Crystal & Space group & Case & lab value & Method & Remark & Result \\
\hline
In2NP & - & film with its surfaces parallel to the (100) planes, about 8 Å thick (on the ordered crystal's own axes), with Sb for the outermost P & - & HSEsol & - & IP 5.63 eV \\
ordered AlP0.6As0.4(11-20) & R3m, No. 160 & 7.9 Å film & - & DFT (PBE) & - & IP 5.64 eV \\
SnGeSi6C8 & Cm, No. 8 & - & - & DFT (PBE) & doubtful & electron band mass 0.31 mₑ \\
Na5C3N6 & Im-3m & P substituting for C, 1 in 6 & - & DFT (PBE) & - & mean distance between the dopant and its 2 nearest neighbours 1.513 Å; ΔV/V (per-atom volumes) 4.078 % \\
MgLiP & P-62m, No. 189 & - & MgLiP (F-43m): band gap = 2.43 eV (optical) & r2SCAN0 & - & calculated widest band gap in the vicinity of the Fermi level 1.848 eV; calculated gap between the highest occupied and lowest unoccupied levels 1.848 eV \\
Lu & P63/mmc & (0001) surface, 10.9 Å film & - & DFT (PBE) & - & surface energy per unit area 1.14 J m⁻² \\
scheelite-type YAsO4 & - & Hf on the Y site (Hf(Y)), 1 in 4 & - & r2SCAN meta-GGA & - & length of lattice vector a 4.989 Å; c 11.05 Å; mean distance between the dopant and its 8 nearest neighbours 2.229 Å; ΔV/V (per-atom volumes) -2.147 % \\
orthorhombic CaCl2(001) & Pnnm, No. 58 & 8.2 Å film & - & DFT (PBEsol) & - & IP 7.16 eV \\
NbPBr & P-6m2, No. 187 & neutral P antisite on the Nb site (P(Nb)) (next to 6 P), under -0.75% of biaxial strain in the (0001) plane, 24-atom cell, from the pure elements & - & PBE+D3(BJ) & - & E_f 1.98 eV \\
NiZnAl4 & I422, No. 97 & Mn on the Ni site (Mn(Ni)), 1 in 4 & - & DFT-LDA & - & DOS within ~0.4 eV of E_F 0.437 states/eV per atom; total magnetization of the cell 0.000 μ_B; maximum spin magnetic moment on a single atom 0.000 μ_B; spin polarization around the Fermi energy -8.66 % \\
AgCu2Sn & Pmn21, No. 31 & - & - & r2SCAN meta-GGA & - & DOS within ~0.2 eV of E_F 0.271 states/eV per atom \\
In3GaTeSe3 & P3m1 & - & - & HSE06@PBE & - & calculated widest band gap in the vicinity of the Fermi level 0.870 eV; calculated gap between the highest occupied and lowest unoccupied levels 0.870 eV \\
K4ZnP2 & R-3m, No. 166 & neutral missing P atom (v(P)), under +1% of biaxial strain in the (0001) plane, 28-atom cell, from the pure elements & - & PET-OMat-S (machine-learned potential) & - & E_f 2.20 eV \\
Ti3SnO8 & C222, No. 21 & - & - & rigid-ion Morse (force field) & - & G_VRH 73.32 GPa; VRH Young's modulus 194.0 GPa; E_mix (ref. SnO2 and TiO2, both I41/amd) 5.001 meV per atom; Poisson's ratio from the Hill-averaged bulk and shear moduli 0.323; polycrystalline longitudinal sound velocity 7.850 km s⁻¹; transverse sound velocity v_t of the polycrystalline aggregate 4.013 km s⁻¹ \\
SiC(10-10) & P63/mmc, No. 194 & 5.0 Å film & SiC (phase not stated): mean surface energy = 2.8 J/m² (ceramic) & DFT (PBEsol) & doubtful: it includes the strain energy of another functional's geometry & surface energy per unit area 2.89 J m⁻² \\
Cd6S3SeTe2 & P3m1, No. 156 & neutral missing Te atom (v(Te)) (site 1 of 2), 36-atom cell, from the pure elements & - & PBE+D3(BJ) & doubtful: it includes the strain energy of another functional's geometry & E_f 0.60 eV \\
MnFeNi & I4mm, No. 107 & - & - & MEAM (force field) & - & bulk modulus B_0 161 GPa \\
Ta3N5 & Cmcm & (010) surface, 10.2 Å film & Ta3N5 (orthorhombic, Cmcm): ionisation energy = 6.2 eV (nanostructure, UPS) & RPBE & - & IP 5.98 eV \\
SbPbAsO6(11-20) & P312, No. 149 & 5.2 Å film & - & r2SCAN meta-GGA & - & IP 6.91 eV \\
NiAl2 & P-3m1, No. 164 & neutral missing Al atom (v(Al)), 27-atom cell & - & r2SCAN meta-GGA & - & mean radial shift ⟨Δr⟩ of the defect's first neighbours (negative if inward) 0.023 Å; largest displacement magnitude among host-lattice atoms 0.051 Å \\
Ge-I & - & - & - & r2SCAN+D3(BJ) & - & calculated direct band gap 0.389 eV \\
hexagonal GaTe & P63/mmc, No. 194 & atomically thin sheet, 3 layers & - & PBE+D3(BJ) & - & nearest-neighbor distance averaged over all atoms 2.563 Å; thickness between the outermost atoms 21.70 Å; mean layer spacing 8.346 Å \\
C54 TiSi2 & Fddd, No. 70 & - & formation enthalpy = -42.9 kcal/mol (orthorhombic) & DFT (PBEsol) & doubtful: it includes the strain energy of another functional's geometry & enthalpy of formation -0.67 eV/atom \\
CaAu2Cd(110) & Fm-3m, No. 225 & 9.7 Å film & - & DFT-LDA & doubtful & DOS within ~0.2 eV of E_F 0.487 states/eV per atom \\
Ti2GaAs3 & P-6m2 & - & - & PET-OMAD-S (machine-learned potential) & - & mean atomic volume 17.9 Å³ per atom \\
SiO2(100) & I41/amd, No. 141 & 3.5 Å film & bulk SiO2 (phase not stated): band gap = 9.0 eV (indirect) & HSE06@PBE & - & calculated band gap 6.95 eV \\
SrTiO3 & Cm, No. 8 & vanadium on the Ti site, under +0.75% of biaxial strain in the (11-20) plane, 16.7% V & - & PBE+U & - & calculated gap between the highest occupied and lowest unoccupied levels 1.077 eV \\
GaAl4P4As(11-20) & R3m, No. 160 & 5.8 Å film & - & DFT (PBEsol) & - & electron affinity 5.20 eV \\
SrCdSi3(100) & I4mm, No. 107 & 4.6 Å film & - & r2SCAN+D4 & doubtful & DOS within ~0.2 eV of E_F 0.370 states/eV per atom \\
NaCl-type CaSe(110) & - & 10.4 Å film & - & DFT-LDA & - & IP 4.32 eV \\
ThRh2Si2 & I4/mmm, No. 139 & Ga on the Si site (Ga(Si)), 1 in 10 & - & DFT (PBEsol) & - & DOS within ~0.4 eV of E_F 0.534 states/eV per atom \\
InSn(110) & P4/mmm, No. 123 & 11.7 Å film & - & DFT (PBE) & - & DOS within ~0.2 eV of E_F 0.519 states/eV per atom \\